Calculated properties

According to vdW-DF-cx, kagome Fe3Sn2 (space group R-3m) has an a of 5.261 Å and a cell length c of 19.470 Å. As measured, it has a = 5.34, c = 19.8 Å.